Simulation summary

| Crystal | Symmetry | Case | Functional | Remark | Result | experiment |
|---|---|---|---|---|---|---|
| BaAlGeH | P3m1 | -1% biaxial strain in the (0001) plane | PBEsol | - | bulk modulus K 54 GPa | - |
| cubic mercury difluoride (HgF₂) | Fm3̄m | under 1.5 GPa | PBEsol | without LO-TO splitting | highest phonon wavenumber at q = 0 (without LO–TO splitting) 246 1/cm | - |
| rhombohedral GaAlN₂ | R3m | under 3 GPa | PBEsol | - | lowest ω_opt(Γ) (< 0 if imaginary) 174.7 1/cm; average κ_L at 300 K 156.0 W/(m·K); κ_lat ⊥ c at 300 K 175.3 W/(m·K); κ_ph ∥ c at 300 K 117.4 W/(m·K); lattice thermal conductivity (κ_xx + κ_yy + κ_zz)/3 at 300 K with one isotope per element 170.9 W/(m·K) | - |
| hcp Cd | P63/mmc | at 3 GPa | PBEsol | without LO-TO splitting | highest phonon wavenumber at q = 0 (without LO–TO splitting) 132 1/cm | - |
| PbFCl-type CaFCl | - | -1.5% (001) biaxial strain | LDA | doubtful | direction-averaged hole mass m_h (harmonic mean) 6.019 m0 | - |
| alpha-elemental magnesium | - | +1.5% (0001) biaxial strain | PBEsol | - | mean atomic volume 23 Å3/atom | unstrained Mg (P63/mmc): volume = 23.79 Å³/atom (diffraction) |
| tetragonal Ti₂TaAl₅ | P4/mmm | - | PET-OMAD-S (machine-learned potential) | - | bulk modulus K 112 GPa | - |
| γ-TiCu | - | under 3 GPa | MACE-MPA-0 (machine-learned potential) | - | mean atomic volume 14 Å3/atom | TiCu (P4/nmm) at ambient pressure: volume = 14.22 Å³/atom (diffraction) |
| rhombohedral SbAlN₂ | R3̄m | - | PBEsol | - | D(E) averaged from about 0.2 eV below to about 0.2 eV above E_F 0.167 states/eV per atom; average v_F 5.418 10⁵ m/s; Voigt–Reuss–Hill shear modulus 65.59 GPa; Hill Young's modulus E_H 175.4 GPa; elastic stiffness coefficient c11 276.0 GPa; elastic stiffness coefficient c12 105.7 GPa | - |
| rock-salt yttrium monoarsenide | - | - | PBEsol | - | unit cell dimension a 5.749 Å; ρ 5.728 g/cc; average nearest-neighbor distance 2.874 Å; mean bond length at the As site for 6-fold coordination 2.874 Å | a = 5.786 Å (NaCl type), density = 5.59 g/cm³ (298 K) |
| WC-type zirconium monotelluride | - | under uniaxial strain of -1.2% in the [0001] direction | r2SCAN | - | unit cell dimension a 3.825 Å; c-axis length 3.822 Å; ρ 7.504 g/cc; average nearest-neighbor distance 2.920 Å; shortest Te–neighbor distance in the first coordination shell 2.920 Å; largest Te–ligand distance in the first coordination shell 2.920 Å | unstrained ZrTe (P-6m2): a = 3.763, c = 3.862 Å (diffraction) |
| CrB-type calcium monosilicide | Cmcm | -0.8% (001) biaxial strain | PBEsol | without LO-TO splitting | highest phonon wavenumber at q = 0 (without LO–TO splitting) 382 1/cm | CaSi (Cmcm): highest zone-centre phonon = 355.9 cm⁻¹ (film, micro-Raman at room temperature) |